Computed values

compound; space group; system; theory; remark; result; measured
Ba2 Br1 In1 O3; No. 129; biaxially strained by -2% in the (001) plane; r²SCAN+D3(BJ); -; computed VBM–CBM gap 2.65 eV; -
Cl6 Na1 Rb2 Sc1; No. 225; -; GW (G0W0 from HSE06); -; computed VBM–CBM gap 7.88 eV; -
Mg2PN3; Cmc21; +1% uniaxial strain along [001]; HSE; -; computed VBM–CBM gap 5.07 eV; unstrained Mg2PN3 (Cmc21): band gap 5.0 eV (powder, diffuse reflectance)
LaCoSi2; Cmcm; -; GGA-PBEsol; -; computed VBM–CBM gap 0.00 eV; -
Al2 Ga3 In1 P6; No. 8; -; r²SCAN; -; lowest zone-center optical phonon frequency (negative if imaginary) 62.11 cm-1; -
Bf-titanium monoboride; -; -; HSE; doubtful: it includes the strain energy of another functional's geometry; ΔEf -0.93 eV atom⁻¹; TiB (Pnma): formation enthalpy -160 kJ/mol (298 K)
Hf2ZrTi3Nb3Ga3; Cmm2; -; GGA-PBEsol; -; volume 17.4 Å³ per atom; -
As3 Cu1 Ti2; No. 115; at the lattice parameters of CuHf2As3; r²SCAN; -; "mean NN distance 2.666 Å; average nearest-neighbor distance at the 9-coordinate Ti site 2.793 Å"; -
magnesium germanium nitride (MgGeN2); No. 160; biaxially strained by +3% in the (10-10) plane; r²SCAN; -; "c 16.64 Å; mass density 4.174 g/cc; mean NN distance 1.882 Å; shortest Ge nearest-neighbour distance 1.772 Å; largest Ge–ligand distance in the first coordination shell 1.772 Å; strain along the (10-10) plane normal -1.775 %"; unstrained MgGeN2 (Pna21): density 4.41 g/cm³ (X-ray density, X-ray powder diffraction)
strontium oxide (SrO); No. 194; -; GGA-PBEsol; -; "second-order elastic constant C33 234.4 GPa; second-order elastic constant C44 38.67 GPa; Voigt-Reuss-Hill Poisson ratio ν_VRH 0.272; longitudinal sound speed in the polycrystalline material 5.477 km s⁻¹; polycrystalline shear wave velocity 3.066 km s⁻¹; elastic Debye temperature θD 397.9 K"; "SrO (Fm-3m): Poisson's ratio 0.235 (isotropic average of measured elastic constants), longitudinal speed of sound 5.761 km/s (240 K, Hill average of single-crystal elastic constants); SrO (phase not stated): transverse speed of sound 3.548 km/s (160 K, Hill average of single-crystal elastic constants); SrO (rock salt, Fm-3m): Debye temperature 438.1 K (298 K, from elastic constants, Hill average of single-crystal elastic constants, ultrasonic pulse)"
Cu1 In1 Sn1; No. 216; -; HSEsol; -; computed VBM–CBM gap 0.00 eV; -
In1 Mg1 Pt2; No. 63; -; WC; -; ΔEf -0.66 eV atom⁻¹; -